Simulation summary

With r2SCAN+D3, we obtain for BaTiSi3O9 (P-6c2) an isotropic shear modulus of 61.8 GPa, an isotropic Young's modulus of 159 GPa, an isotropic Poisson's ratio of 0.285, an elastic constant C11 of 199 GPa, an elastic constant C12 of 71.1 GPa and an elastic constant C13 of 86.3 GPa.

With BEEF-vdW, we obtain for TmIn3 (Pm-3m) a lattice constant a of 4.650 Å. Measurements on TmIn3 (Pm-3m) find a = 4.549 Å (diffraction).